tetragonal lead bromide fluoride (PbBrF) [P4/nmm, #129] by BEEF-vdW => a-axis lattice constant 4.190 Å, c-axis lattice parameter 8.664 Å; vs expt.: a = 4.19, c = 7.61 Å (E0_1 type)
Co2Al5 [P63/mmc] by DFT (r2SCAN) => ΔHf -0.41 eV per atom; vs expt.: formation enthalpy = -294 kJ/mol, or -0.435 eV/atom (ε)
orthorhombic mercury(II) sulfate (HgSO4) [Pmn21, #31] by vdW-DF3-opt2 => a-axis lattice constant 6.624 Å, cell length b 4.807 Å, c-axis lattice parameter 4.869 Å; vs expt.: a = 6.572, b = 4.778, c = 4.812 Å (diffraction, on the paper's own axes)
rhombohedral rubidium chlorate (RbClO3) [R3m, #160] by DFT (PBE) (remark: the highest of several in any direction) => νLO(Γ) 974 cm^-1
RuB2-type osmium diboride by r²SCAN, corrected for spin-orbit coupling => ΔHf -0.21 eV per atom
Ag2In2GeSe6 [Cc], on the r2SCAN+rVV10 structure by an optimally tuned hybrid with spin-orbit coupling => theoretical energy gap 1.68 eV; vs expt.: optical gap = 1.59 eV (single crystal, 200 K)
β-Ti3Au by revPBE+D3 => a-axis lattice constant 4.993 Å; vs expt.: a = 5.094 Å (A15)
cubic potassium metatantalate (KTaO3) [Pm-3m, #221], on the r2SCAN structure by r²SCAN with spin-orbit coupling, by independent particles and with the shift to HSE06's gap => high-frequency relative permittivity 4.45; vs expt.: electronic permittivity = 4.592